When YSm2Zn [No. 99] (cell parameters taken from MgSm2Y) is calculated with HISS, the magnetization M is 3.52 Bohr magnetons per atom.
When VCsOBrCl3 [No. 1] (under biaxial strain of +2% in the (100) plane, other dimensions fixed) is calculated with r²SCAN (remark: doubtful), the orientationally averaged electronic relative permittivity ε_r,∞ is 3.116 and the direction-averaged n(0) is 1.765.
We ran GGA-PBEsol on BeHgCdSe3 [Imm2] and found that its volume per atom is 24.1 Å^3/atom.
Measurements on AlIn3P4 (alloy, P63mc) find a band gap of 2.05 eV (nanostructure, 300 K, cathodoluminescence). When AlIn3P4 [No. 121] ((100)-plane biaxial strain: -1.6%) is calculated with r²SCAN+D3(BJ)-ATM, the computed E_g is 1.70 eV.
When ZnY3N [Pmmm] is calculated with DFT-LDA, the volume per atom is 20.1 Å^3/atom.
When Zn3Mg3S2Se4 [No. 8] is calculated with r²SCAN, the electron effective mass is 0.19 m_0.
Experiment gives Mg3La (Fm-3m) a band gap of 0 eV (a metal, no gap). When Mg3La [No. 194] is calculated with HISS, the computed E_g is 0.00 eV.
We ran GGA-PBEsol on CdGeAsSb [No. 9] and found that its lowest optical-branch frequency at the BZ center (negative for an imaginary mode) is 35.26 cm-1.
We ran r²SCAN on CsICl2 (cesium dichloroiodate) [No. 166] and found that its highest phonon frequency at q = 0 for the cell used in the calculation is 262.0 cm-1.
We ran r²SCAN on YBa2SbO6 [No. 148] and found that its lowest optical-branch frequency at the BZ center (negative for an imaginary mode) is 22.43 cm-1.
When AlGa2P2As [No. 119] (under biaxial strain of -2.25% in the (001) plane, other dimensions fixed) is calculated with HSE, the computed E_g^dir is 2.416 eV.
We ran GGA-PBEsol on Na2LiInBr2Cl4 [P1] and found that its static relative permittivity is 6.7.
When In2CdGeN4 [No. 121] is calculated with r²SCAN, the unit-cell parameter a is 4.969 Å, the lattice parameter c is 9.274 Å, the ρ_calc is 6.826 g/cm^3 and the nearest-neighbor distance averaged over all atoms is 1.992 Å.
When TiW2SiC4 [No. 156] ((0001)-plane biaxial strain: -1%) is calculated with GGA-PBEsol, the lowest optical-branch frequency at the BZ center (negative for an imaginary mode) is 60.36 cm-1.
When Al5P2AsN2 [I-4m2] is calculated with r²SCAN, the unit-cell parameter a is 3.630 Å, the lattice parameter c is 24.38 Å, the ρ_calc is 3.099 g/cm^3, the nearest-neighbor distance averaged over all atoms is 2.161 Å, the minimum distance from Al to its nearest neighbors is 1.973 Å and the longest Al bond length in the first coordination shell is 2.378 Å.
In the lab, La2O3 (P-3m1) shows a Debye temperature of 433 K. When La2O3 (lanthanum sesquioxide) [No. 167] is calculated with GGA-PBEsol, the elastic tensor component C33 is 102.8 GPa, the elastic tensor component C44 is 39.05 GPa, the Poisson's ratio (Voigt–Reuss–Hill average) is 0.327, the speed of sound (longitudinal, polycrystalline) is 5.058 km/s, the transverse acoustic velocity v_T in polycrystalline form is 2.564 km/s and the Debye temperature from elastic constants is 332.1 K.